Calculated properties

monoclinic Ge2 Ni2 Pd1 Pt1 Si2 (Pm)
functional: DFT-r2SCAN
volume: 14 Å³ per atom

sillimanite (Al2SiO5)
functional: SevenNet-0 (machine-learned potential)
volume: 11 Å³ per atom
measured: volume = 10.38 Å³/atom (298 K, diffraction)

B6P (R-3m), at 1.5 GPa
functional: DFT (LDA)
volume: 8 Å³ per atom

hexagonal mercury telluride (HgTe) (P6_3/mmc)
functional: optB88-vdW
volume: 29 Å³ per atom
measured: HgTe (F-43m): volume = 33.70 Å³/atom (diffraction)

orthorhombic gallium aluminum arsenide Ga2AlAs3 (C222_1)
functional: GFN1-xTB (tight binding)
volume: 23 Å³ per atom

B2 NiAl (Pm-3m), -1.5% biaxial strain in the (111) plane
functional: rSCAN
volume: 11 Å³ per atom
measured: unstrained NiAl (Pm-3m): volume = 11.96 Å³/atom (diffraction)

fcc niobium
functional: WC
volume: 18 Å³ per atom
measured: Nb (Im-3m): volume = 17.98 Å³/atom (diffraction)

orthorhombic Ge1 Mg1 O5 Ti1 (Amm2)
functional: PET-OMat-S (machine-learned potential)
volume: 11 Å³ per atom

rhombohedral strontium scandium titanium oxide SrSc2TiO6 (R32)
functional: rigid-ion Morse (force field)
volume: 13 Å³ per atom

cubic SnMg intermetallic (Fm-3m)
functional: PET-OMat-S (machine-learned potential)
volume: 27 Å³ per atom

monoclinic copper indium aluminum oxide Cu3In2AlO6 (C2/m)
functional: MACE-MPA-0 (machine-learned potential)
volume: 13 Å³ per atom

rock-salt MgSe (Fm-3m)
functional: DFT-PBE
volume: 21 Å³ per atom

trigonal hafnium niobium aluminum carbide HfNbAlC (P-3m1), +3% uniaxial strain along [0001]
functional: DFT-PBEsol
volume: 16 Å³ per atom

tetragonal europium rhodium cobalt silicide EuRh8CoSi2 (I4_1/amd)
functional: PBE+U
volume: 15 Å³ per atom

HfTa (P-3m1)
functional: DFT-r2SCAN
volume: 20 Å³ per atom

cubic Be4CuZn intermetallic (F-43m)
functional: DFT-PBEsol
volume: 9 Å³ per atom

cubic Ni2AgSn intermetallic (Fm-3m), -3% uniaxial strain along [111]
functional: PET-MAD-S 1.6 (machine-learned potential)
volume: 14 Å³ per atom

monoclinic As1 Nb2 O10 Ta1 (Pm)
functional: PET-MAD-S 1.6 (machine-learned potential)
volume: 13 Å³ per atom

orthorhombic tin monoxide (SnO) (Pmn2_1)
functional: optB88-vdW
volume: 21 Å³ per atom
measured: SnO (P4/nmm): volume = 17.46 Å³/atom (diffraction)

monoclinic B5 Ga1 P6 (Cm), +1.5% biaxial strain in the (001) plane
functional: GFN1-xTB (tight binding)
volume: 14 Å³ per atom

tetragonal O5 Sr2 Te1 Zr2 (I422), at 2 GPa
functional: PET-MAD-S 1.6 (machine-learned potential)
volume: 17 Å³ per atom

monoclinic scandium indium aluminum nitride Sc2InAl3N6 (Cm)
functional: PET-OMat-S (machine-learned potential)
volume: 10 Å³ per atom

orthorhombic barium scandium niobium oxide Ba2ScNbO6 (Pmm2), +1.2% biaxial strain in the (010) plane
functional: DFT-PBEsol
volume: 14 Å³ per atom

trigonal Hf1 S3 Se1 Zr1 (P3m1)
functional: optB88-vdW
volume: 23 Å³ per atom

orthorhombic tantalum pentoxide (Ta2O5) (Pmmn)
functional: PET-OMAD-S (machine-learned potential)
remark: doubtful
volume: 14 Å³ per atom
measured: Ta2O5 (Pmmm): volume = 12.73 Å³/atom (diffraction)

tetragonal Al1 B1 N2 (P-4m2)
functional: PET-OMAD-S+D3(BJ) (machine-learned potential)
volume: 8 Å³ per atom

tetragonal strontium iron oxide Sr2Fe2O5 (P4/mmm)
functional: DFT-PBE
volume: 13 Å³ per atom
measured: Sr2Fe2O5 (Ima2): volume = 13.57 Å³/atom (diffraction)

Cd3ZnS4 (P3m1), -1.2% biaxial strain in the (0001) plane
functional: DFT-PBE
volume: 24 Å³ per atom

TiTa8AlC6 (P-6m2)
functional: DFT-PBEsol
volume: 13 Å³ per atom

rhombohedral lanthanum scandium oxide La3ScO6 (R-3)
functional: PET-OMAD-S (machine-learned potential)
volume: 16 Å³ per atom

Rb5NaSe3 (P-62m)
functional: DFT-PBEsol
volume: 40 Å³ per atom

tetragonal barium lead tin oxide BaPbSn2O6 (P4/mmm)
functional: DFT-r2SCAN
volume: 14 Å³ per atom